r²SCAN run on NiPdAu2In in P3m1, No. 156 finished: calculated E_g = 0.00 eV
DFT-LDA run on PuIn2 in Fd-3m, No. 227 finished: calculated E_g = 0.00 eV
HSE run on Ni5In3 in Cmmm, No. 65, (010) biaxial strain, ε = -1.6% finished: calculated E_g = 0.00 eV
PBEsol+DMFT run on Ta3Co7NiAl in P3m1, No. 156 finished: calculated E_g = 0.00 eV
HSE run on ordered SnSe0.25S0.75 in Pm, No. 6 finished: calculated E_g = 0.76 eV; vs observed: SnSe0.25S0.75 (alloy, orthorhombic, Pnma): smallest direct gap = 1.2 eV (film, UV-Vis transmission)
r2SCANh run on ZrSnS2Se2 in Cm, -3% biaxial strain in the (010) plane finished: calculated E_g = 0.61 eV
HSE06+D3 run on ZnN3 in P2_1/c, No. 14, in the HgN3 lattice (remark: doubtful: a control may not isolate what it is meant to, or may not be quite as described) finished: calculated E_g = 3.38 eV
HSE run on Ga6As5Sb in P3m1, No. 156 finished: calculated E_g = 0.51 eV
HSE06+D3(BJ) run on HfTaSe4 in P-3m1, No. 164, (0001) biaxial strain, ε = +0.5% finished: calculated E_g = 0.00 eV
HSE run on NaCl-type GaTe finished: calculated E_g = 0.00 eV; vs observed: GaTe (phase not stated): band gap = 1.65 eV (direct)
HSE run on ZrRuCoMg in F-43m, No. 216, in the ZrRuCoAl lattice finished: calculated E_g = 0.00 eV
AM05 run on In2Ru in P4/mmm finished: calculated E_g = 0.00 eV
GGA-PBEsol run on Nb2Se3 in P2_1/m, No. 11, +1.5% [001]/[010] shear strain finished: calculated E_g = 0.00 eV; vs observed: unstrained Nb2Se3 (P21/m): band gap = 0 eV (a metal, no gap)
vdW-DF run on Al2FeCu2 in I4/mmm, No. 139 finished: calculated E_g = 0.00 eV
vdW-DF-cx run on SnTeS4 in P-1, No. 2 finished: calculated E_g = 0.90 eV
HSE run on Rb2Li2ZrS4 in C222 finished: calculated E_g = 4.02 eV
HSE run on IrNiGe2Si2 in R-3m, No. 166 finished: calculated E_g = 0.00 eV
HSE run on Cu2ZnSnO4 in P-1, No. 2, C2/m configuration finished: calculated E_g = 1.82 eV
r²SCAN run on Pb3CdSnTe5 in R3m, No. 160, (0001) biaxial strain, ε_∥ = +1.6%, ε_⊥ = 0 finished: calculated E_g = 0.65 eV
vdW-DF-cx run on TiMnTe4 in P-3m1, No. 164 finished: calculated E_g = 0.00 eV
HSE run on ordered InP0.8As0.2 in R-3m, No. 166 finished: calculated E_g = 0.00 eV
rev-vdW-DF2 run on AsCl3 in R-3, No. 148, P = 8 GPa finished: calculated E_g = 2.74 eV
EV93 run on CmO2 in Fm-3m, No. 225, (111) biaxial strain, ε = -1.5% (remark: doubtful) finished: calculated E_g = 0.00 eV
mBEEF run on Ge3Pb6C in R3m, No. 160 finished: calculated E_g = 0.00 eV
DFT-LDA run on TiTaFeCo in F-43m, No. 216 finished: calculated E_g = 0.00 eV
r2SCAN0+SOC run on MgBi2O4 in C2/m, No. 12 finished: calculated E_g = 3.86 eV
GGA-PBEsol run on MgGeSbAs in C2, C2 order with 67% unlike pairs finished: calculated E_g = 0.26 eV
AM05 run on TiV2Cu in P4mm, No. 99 finished: calculated E_g = 0.00 eV
HISS run on TiMnCoSn in F-43m, No. 216 finished: calculated E_g = 1.25 eV
TPSS run on ordered Ga0.8Al0.2Sb in Cm, No. 8, +1.5% strain applied along the [0001] axis finished: calculated E_g = 0.18 eV; vs observed: Ga0.8Al0.2Sb (alloy, F-43m): band gap = 0.94 eV (300 K, cast ingot, p-type 8.6e17 to 2.8e18 cm-3, optical)
GGA-PBEsol run on Mg3NbAu4 in P4/mmm, No. 123, (001) biaxial strain, ε = +1% finished: calculated E_g = 0.00 eV
HISS run on CaCd in Pnma, No. 62 finished: calculated E_g = 0.00 eV